Calculated properties

* LiY2TeBr5 (space group P1): rev-vdW-DF2 volume 26 Å³ per atom
* cubic perovskite SrFeO3 (space group Pm-3m): DFT (r2SCAN) magnetic moment 0.8 μB per atom; vs expt.: saturation moment per atom = 0.7 μB (in a saturating field, 4 K, pulsed-field magnetization along [111])